Calculated properties

compound & space group & case & functional & remark & result & observed \\
\hline
tetragonal MoTi₂ & P4/mmm & - & DFT (PBEsol) & - & density of states within about 0.2 eV of the Fermi level 1.693 states/eV per atom; Drude plasma energy (mean over directions) 5.065 eV; Drude plasma energy (in the basal plane) 5.704 eV; Drude plasma energy (along c) 3.448 eV; resistivity times mean free path, ρλ (mean over directions) 6.188 10⁻¹⁶ Ω m²; resistivity times mean free path, ρλ (in the basal plane) 4.853 10⁻¹⁶ Ω m² & - \\
tetragonal Pd₅NiV₂ & I4/mmm & - & PBEsol+SOC & - & net moment 0.30 μB per atom & - \\
hexagonal ZnMg₃O₄ & P6̄m2 & (0001) in-plane biaxial strain of +1.5% & PET-OMat-S (machine-learned potential) & - & energy relative to the unstrained cell 3.490 meV/atom; mean in-plane stress, positive in tension 3.113 GPa & - \\
tetragonal PtPd₃ & I4/mmm & - & r2SCAN+SOC & - & volume 15.0 Å³ per atom & - \\
tetragonal MnLa₃Sb & P4mm & - & DFT (r2SCAN) & - & energy of formation -0.45 eV per atom & - \\
monoclinic BiSbSe₂Te & P2₁/m & P = 3 GPa & HSE06+D3(BJ) & - & computed smallest direct gap 0.594 eV & BiSbSe2Te (tetradymite solid solution, R-3m) at ambient pressure: band gap = 0.3 eV (77 K, scanning tunneling spectroscopy) \\
cubic NiScAs & F4̄3m & - & DFT (r2SCAN) & - & volume 16.3 Å³ per atom & - \\
tetragonal Zn₃Mg₂S₄Se & I4̄m2 & - & r2SCAN+D4 & without LO-TO splitting & top optical phonon 406 cm⁻¹ & - \\